DFT results

Q: What does GGA-PBEsol give for ZnSe in P42/mnm?
A: The cell volume per atom is 23.5 Å³ per atom.
Experiment gives ZnSe (F-43m) a volume of 22.76 Å³/atom (diffraction).

Q: What does OFR2 give for MgHg2Te3 in Imm2 (at 6 GPa)?
A: The cell volume per atom is 30.4 Å³ per atom.